CdRhGe3 (I4mm, no. 107)
functional: WC
density of states within about 0.2 eV of the Fermi energy: 0.358 states/eV per atom

Sr2ZnS3 (Pnma, no. 62), -1.2% biaxial strain in the (001) plane
functional: PBE
CBM effective mass: 0.48 m₀

Mn3Ge (P6_3/mmc, no. 194)
functional: LDA (VWN)
net magnetization: 1.08 μB per atom
experimental value: Mn3Ge (D0_22, I4/mmm): saturation moment per atom 0.23 μB (298 K, composition Mn3.4Ge)

HfSnS2Se2, ultrathin sheet
functional: LDA
density of states within about 0.2 eV of the Fermi energy: 0.197 states/eV per atom

KHgBr3 (R-3c, no. 167)
functional: PBE
CBM effective mass: 0.37 m₀

barium tin oxide (BaSnO3) (R32, no. 155)
functional: HSE06@PBE
theoretical smallest direct gap: 2.816 eV
experimental value: BaSnO3 (cubic perovskite, Pm-3m): smallest direct gap 3.1 eV (single crystal, optical transmission)

beta-beryllia, -2% biaxial strain in the (001) plane
functional: r2SCAN
cell volume per atom: 6.9 Å3/atom
experimental value: unstrained BeO (P42/mnm): volume 6.97 Å³/atom (diffraction)

zinc(II) selenide (ZnSe) (P6_3mc, no. 186), on the lattice of ZnS
functional: PBE0
theoretical smallest direct gap: 3.729 eV
experimental value: unstrained ZnSe (wurtzite, P63mc): band gap 2.83 eV